First-principles data

Mg3NiO4 in Cmmm / hybrid DFT (HSE06) / bulk modulus: 178 GPa
Ti2Ir2Co2CdGa in P-4m2, on the lattice of Ti2Ir2Co2ZnGa / PET-OMat-S (machine-learned potential) / elastic constant C44: 117.6 GPa / Poisson's ratio (Hill average): 0.381 / longitudinal speed of sound in a polycrystal: 5.278 km/s / transverse speed of sound in a polycrystal: 2.311 km/s / elastic Debye temperature: 325.9 K
Zr3Pd4Si4 in Immm / hybrid DFT (HSE06) / volume: 16.0 Å³/atom
Ca2SnPbAsP in P4mm, (001) in-plane biaxial strain of +2% / HISS / calculated band gap: 0.00 eV
Hf2Ti3N5 in I4/mmm / DFT (r2SCAN) / calculated band gap: 0.00 eV
PrNiSi in I41md / HISS / net moment: 0.70 μB/atom
YCu2Al3 in P6/mmm / DFT (PBEsol) / density of states within about 0.2 eV of the Fermi level: 0.264 states/eV per atom / shear modulus (Hill average): 75.39 GPa / Young's modulus (Hill average): 183.3 GPa / elastic constant C11: 193.1 GPa / elastic constant C12: 52.16 GPa / elastic constant C13: 65.25 GPa
KTlCl4 in I41/a, +1.5% biaxial strain in the (100) plane / DFT (r2SCAN) / energy relative to the unstrained cell: 0.573 meV/atom / mean in-plane stress, positive in tension: 0.289 GPa
Mg2PbZnTe4 in Pm / PBEsol+D3 / calculated band gap: 0.68 eV
Mo3Pt2NiSi3 in P3m1 / DFT-LDA / density of states within about 0.2 eV of the Fermi level: 0.607 states/eV per atom
Cr4GaTe4Se4 in F-43m / DFT-LDA (remark: doubtful: a missing or small moment may come from starting with too little spin, or none) / density of states within about 0.4 eV of the Fermi level: 0.676 states/eV per atom
LaNa2BiS4 in P-1, ε_[001] = -2%, uniaxial / DFT (r2SCAN) / lattice constant a: 8.223 Å / lattice constant b: 8.272 Å / lattice constant c: 8.992 Å / density: 4.454 g/cm³ / mean distance to the nearest neighbour: 2.844 Å / shortest distance from Na to its first shell of neighbours: 2.845 Å
Ca2SiS4 in P21/m / MACE-MPA-0+D3(BJ) (machine-learned potential) / energy of formation: -1.66 eV/atom
carbon dioxide-III / r²SCAN+D3(BJ) (remark: without LO-TO splitting) / top optical phonon: 2390 cm-1; vs experiment: CO2 (alpha-CO2 (cubic), Pa-3): highest zone-centre phonon = 2344 cm⁻¹ (film, 65 K, infrared transmission spectroscopy)
In2PbFeCl6 in R-3, ε_[11-20] = -2.4%, uniaxial / AM05 / net moment: 0.40 μB/atom
Cu3ZnAl2 in Immm / PET-MAD-S 1.6 (machine-learned potential) / volume: 12.7 Å³/atom
Ti3Mo4 in I4/mmm, under 2.5 GPa pressure / DFT (r2SCAN) / volume: 15.8 Å³/atom
In4SeS in R-3m, under 2 GPa pressure / DFT (r2SCAN) / change in volume: -5.334 %
GaSeS in Pmna / PET-MAD-S 1.6 (machine-learned potential) / energy of formation: -0.58 eV/atom
iron digermanide in I4/mcm / DFT (PBEsol) / lattice constant a: 5.819 Å / lattice constant c: 4.888 Å / density: 8.069 g/cm³ / mean distance to the nearest neighbour: 2.491 Å / shortest distance from Ge to its first shell of neighbours: 2.514 Å / longest distance from Ge to its first shell of neighbours: 3.107 Å; vs experiment: a = 5.899 Å (CuAl2 type), density = 7.7 g/cm³ (tetragonal)
C12H14Ru in P212121, under 1.5 GPa pressure / r²SCAN+D3(BJ) / volume: 7.7 Å³/atom; vs experiment: C12H14Ru (P212121) at ambient pressure: volume = 8.68 Å³/atom (100 K, diffraction)
AgAu4Sn in F-43m / hybrid DFT (HSE06) / density of states within about 0.2 eV of the Fermi level: 0.413 states/eV per atom
Hf6ZnBi2 in P-62m / DFT (r2SCAN) / elastic constant C33: 157.1 GPa / elastic constant C44: 71.42 GPa / Poisson's ratio (Hill average): 0.276 / longitudinal speed of sound in a polycrystal: 3.867 km/s / transverse speed of sound in a polycrystal: 2.152 km/s / elastic Debye temperature: 255.2 K
scandium(III) sulfide in Fddd, (001) in-plane biaxial strain of +2.4% / DFT (PBEsol) / hole mass (harmonic mean over directions): 0.406 m_e / energy relative to the unstrained cell: 8.935 meV/atom / mean in-plane stress, positive in tension: 2.794 GPa